According to DD-r2SCANH, ScAl(OH)<sub>6</sub> (R-3) has a calculated band gap of 9.34 eV.
At the PBE level, CaGe2F6 (Fdd2) shows a density of 2.06 g/cm³, an energy above competing phases of 10 meV/atom and a cohesive energy of 4.53 eV/atom.
At the r2SCAN+rVV10 level, NdSbO<sub>4</sub> (P2<sub>1</sub>/c) shows a shear modulus of 51 GPa and a Young's modulus of 139 GPa.
According to r2SCAN, the thallium protactinium fluoride TlPaF<sub>6</sub> (P2/m) has a volume of 17.0 Å³ per atom.
At the r2SCAN level, the calcium nickel phosphide CaNi<sub>4</sub>P<sub>2</sub> (P4<sub>2</sub>/mnm) shows a net moment of 0.00 μB per atom.
According to r2SCAN, MnH2 (manganese dihydride) (P41212, tetragonal) has a largest atomic moment of 3.41 μB, a magnetisation of 0.00 T and a lead of parallel spins over the best other order of -30 meV per magnetic atom.
At the r2SCAN level, the manganese platinum silicide MnPtSi (Pnma) shows a density of 10.63 g/cm³, an energy above competing phases of -64 meV/atom, a cohesive energy of 5.19 eV/atom and a states at Fermi level of 0.40 per eV per atom.
At the HSE06 level, CaCuSF (P4/nmm) shows a calculated least direct gap of 2.90 eV.
At the r2SCAN level, the iron nickel boride FeNiB<sub>2</sub> (Amm2) shows a net moment of 0.00 μB per atom.
According to r2SCAN, USbN (P4/nmm) has a volume of 21.4 Å³ per atom.
At the PBE level, ZrOsSi (Ima2) shows an energy of formation of -0.85 eV per atom.
At the HSE06 level, CdSO4 (I41/a) shows a calculated least direct gap of 5.26 eV.
At the r2SCAN level, YRh3Ga2 (P6/mmm) shows a calculated band gap of 0.00 eV.
According to r2SCAN+rVV10, the cesium thallium indium telluride Cs<sub>2</sub>TlInTe<sub>4</sub> (I-42m) has a volume of 39.2 Å³ per atom.
According to r2SCAN, antiperovskite Ca<sub>3</sub>PbO has a volume of 22.6 Å³ per atom. In experiments on it, the volume is 22.77 Å³/atom (diffraction).
According to r2SCAN+D4, Bi<sub>2</sub>SeS<sub>2</sub> (R3m) has a calculated band gap of 0.83 eV.
According to r2SCAN, Sr2TiReO6 (I4/m, tetragonal) has a lead of parallel spins over the best other order of -207 meV per magnetic atom.
At the r2SCAN level, Ra2CdH6 (Fm-3m) shows a volume of 16.5 Å³ per atom.
According to G₀W₀@r2SCAN, Li5AgS3 (Imm2) has a calculated excess of the least direct gap over the band gap by G0W0, before the exciton of 0.00 eV.
According to r2SCAN, CsV2O5 (Pmmn) has a bulk modulus of 44 GPa.
According to r2SCAN, intermetallic Rb<sub>2</sub>PtAu<sub>2</sub> (Immm) has a net moment of 0.00 μB per atom.
At the G₀W₀@r2SCAN level, zincblende ZnS (F-43m) (start: r²SCAN) shows a least direct gap by G0W0 from r2SCAN of 3.75 eV and an excess of the least direct gap over the band gap by G0W0 from r2SCAN of 0.00 eV. Experiment gives ZnS (F-43m) a band gap of 3.68 eV (zinc blende, direct, bulk).
According to r2SCAN, intermetallic KNaSr<sub>3</sub>Sn<sub>2</sub> (R3m) has an energy of formation of -0.52 eV per atom.
According to r2SCAN, ScMn3FeIr5 (I41md) has a net moment of 0.04 μB per atom.
According to a learned potential, harmonic, on a structure that the potential relaxed and DFT didn't, LiMnGeF<sub>7</sub> (P2) has a lowest optical phonon at Γ (negative if imaginary) by a learned potential of 32 cm⁻¹, a highest phonon at Γ without the LO shift by a learned potential of 698 cm⁻¹, a lowest phonon among the waves that double the cell (negative if imaginary) by a learned potential of 15 cm⁻¹, a most imaginary phonon (negative, or 0 if there is none) by a learned potential of 0 cm⁻¹, a top of the phonon spectrum by a learned potential of 705 cm⁻¹ and a mean phonon frequency by a learned potential of 317 cm⁻¹.
According to r2SCAN+rVV10, LaNF (C2/m) has an energy of formation of -2.77 eV per atom.
According to r2SCAN+U, MnSO4·H2O (C2) has a net moment of 0.00 μB per atom.
At the r2SCAN level, SrAgGe (P-6m2) shows a density of 5.95 g/cm³, a cohesive energy of 3.32 eV/atom and a states at Fermi level of 0.40 per eV per atom.
According to PBE, the magnesium nickel antimonide Mg<sub>5</sub>Ni<sub>3</sub>Sb (C222) has a volume of 18.1 Å³ per atom.
At the r2SCAN level, the lithium rhodium zinc antimonide LiRhZnSb (F-43m) shows a density of 8.02 g/cm³, a cohesive energy of 3.20 eV/atom and a states at Fermi level of 0.31 per eV per atom.
At the r2SCAN level, intermetallic CoCu<sub>2</sub> (P-3m1) (remark: the magnetic order is undecided) shows a net moment of 0.60 μB per atom.
According to r2SCAN+rVV10, orthorhombic KSCN has a volume of 20.2 Å³ per atom. When it is measured, the volume is 20.93 Å³/atom (diffraction).